First-principles data

tetragonal RuO2 (ruthenium oxide) (P42/mnm) by PBEsol -> volume 10.3 Å³/atom [observed: volume 10.45 Å³/atom (diffraction)]
PtNiB2 (Pmn21) by PBEsol -> density of states within about 0.2 eV of the Fermi level 0.364 states/eV per atom, shear modulus (Hill average) 62.07 GPa, Young's modulus (Hill average) 171.2 GPa, Poisson's ratio (Hill average) 0.379, longitudinal speed of sound in a polycrystal 5.145 km/s, transverse speed of sound in a polycrystal 2.271 km/s